Compound  Space group  System  Method  Remark  Result  measured
ordered GaCl$_{0.5}$Br$_{2.5}$  Pm  -  GW (G₀W₀@r2SCAN)  doubtful: differences from other cells or methods may come from unequal k-meshes, smearings or other settings  theoretical smallest direct gap 6.494 eV  -
Cu$_5$NiSn$_2$  R3m  -  PET-OMat-S (machine-learned potential)  without LO-TO splitting  highest zone-center phonon 194 cm-1  -
Sn2PbCdTe4  Cmmm  -  N12  -  formation energy -0.26 eV/atom  -
LuFeSi  I4/mmm  -  PBEsol+DMFT  -  largest lasting moment of a d shell in the paramagnet 0.311 μB; largest instantaneous moment of a d shell 1.711 μB; mass enhancement of the quasiparticles 1.371  -
TiAl2  Cmmm  -  PBEsol  -  volume 15.6 Å³/atom  volume 16.09 Å³/atom (diffraction)
MgLu$_2$S$_3$  P$\bar{3}$m1  -  HSE06  -  theoretical band gap 0.00 eV  -
ordered Sc$_2$Si$_{0.5}$Ge$_{0.5}$O$_5$  I$\bar{4}$m2  [110], [001] shear strain component = +1.5%  HSE06  -  theoretical smallest direct gap 4.631 eV; energy relative to the unstrained cell 0.805 meV/atom; shear stress 1.339 GPa  -
tantalum(IV) sulfide  Pa$\bar{3}$  -  LDA  doubtful: it includes the strain energy of another functional's geometry  formation energy -0.81 eV/atom  TaS2 (hexagonal): formation enthalpy -354 kJ/mol (298 K)
tetrataenite (NiFe)  -  [001], [110] shear strain component = +2.25%  HSE12s  -  density of states within about 0.2 eV of the Fermi level 0.406 states/eV per atom; spin polarisation near the Fermi level -49.97 %; largest spin moment on one atom 3.408 μB  unstrained NiFe (alloy, Fm-3m): ordered moment 2.6 μB (for Fe, neutron diffuse scattering)
MnN$_2$Se$_2$  P$\bar{3}$m1  -3% equibiaxial strain in (0001)  rev-vdW-DF2  -  magnetic moment 0.51 μB/atom  -
Ni4In3Sn3  P3m1  -  PET-OMat-S (machine-learned potential)  -  formation energy -0.14 eV/atom  -
copper  R$\bar{3}$m  -  HSE03+SOC  -  density of states within about 0.2 eV of the Fermi level 0.246 states/eV per atom; mean Fermi velocity 12.83 10⁵ m/s  -